Calculations on HfWSi in Pnma with MS-PBEl yield an electronic DOS in a window of about ±0.4 eV centered on the Fermi energy of 0.390 states/eV per atom. Calculations on L12 FePd3 in Pm-3m with MS-PBEl yield an electronic DOS in a window of about ±0.4 eV centered on the Fermi energy of 0.819 states/eV per atom, a DOS spin polarization near E_F of -40.56 % and a largest atomic spin magnetic moment of 3.464 μ_B. Experiment gives it an ordered moment of 2.73 μB (ordered AuCu3 type, for Fe). With DFT-HSE06, we obtain for the neutral Eu vacancy (V_Eu) in EuAgP in P63/mmc (24-atom cell) (remark: doubtful) an electronic DOS in a window of about ±0.4 eV centered on the Fermi energy of 0.552 states/eV per atom. Calculations on a neutral O interstitial (O_i) in ordered W0.5Mo1.5C in P2 (24-atom cell) with HSE12s yield an electronic DOS in a window of about ±0.4 eV centered on the Fermi energy of 0.465 states/eV per atom. Calculations on NiAl5 in I4/mcm with TPSS yield an electronic DOS in a window of about ±0.4 eV centered on the Fermi energy of 0.288 states/eV per atom. With DFT-PBEsol, we obtain for AgCu2 in Fd-3m an electronic DOS in a window of about ±0.4 eV centered on the Fermi energy of 0.316 states/eV per atom. With MS1, we obtain for a neutral Al antisite on the Ag site (Al_Ag) (site 3 of 4) in Ag8Al3 in C2/m (33-atom cell) an electronic DOS in a window of about ±0.4 eV centered on the Fermi energy of 0.256 states/eV per atom. With DFT-PBEsol, we obtain for L12 Ni3Ge (remark: doubtful: the average over energy may be far from the value at the Fermi level itself, and can even change the other way) an electronic DOS in a window of about ±0.4 eV centered on the Fermi energy of 0.677 states/eV per atom. With BEEF-vdW, we obtain for a Mo dopant on a W site (Mo_W) in WIrO6 in Fm-3m (1 in 4) (remark: doubtful) an electronic DOS in a window of about ±0.4 eV centered on the Fermi energy of 0.523 states/eV per atom. Calculations on a 2D form of AgBrCl with MS-PBEl yield an electronic DOS in a window of about ±0.4 eV centered on the Fermi energy of 0.780 states/eV per atom. With DFT-HSE06, we obtain for Sc5Hf3N8 in R-3m an electronic DOS in a window of about ±0.4 eV centered on the Fermi energy of 0.162 states/eV per atom. Calculations on the neutral Ge vacancy (V_Ge) (site 5 of 5) in SnGe5 in P-3m1 (36-atom cell) with r2SCAN+SOC yield an electronic DOS in a window of about ±0.4 eV centered on the Fermi energy of 0.186 states/eV per atom. With DFT (LDA), we obtain for the neutral Ge vacancy (V_Ge) in ZrCuGaGe in P4/nmm (32-atom cell) an electronic DOS in a window of about ±0.4 eV centered on the Fermi energy of 0.546 states/eV per atom. Calculations on Zr5Ti3N8 in P2/m with DFT-HSE06 yield an electronic DOS in a window of about ±0.4 eV centered on the Fermi energy of 0.310 states/eV per atom. With DFT-r2SCAN, we obtain for the neutral In vacancy (V_In) (site 1 of 2) in Mg7In4Sn in P-3m1 (48-atom cell) an electronic DOS in a window of about ±0.4 eV centered on the Fermi energy of 0.346 states/eV per atom. Calculations on a Br dopant on a B site (Br_B) in AlB2-type VB2 in P6/mmm (1 in 16) with WC yield an electronic DOS in a window of about ±0.4 eV centered on the Fermi energy of 0.491 states/eV per atom.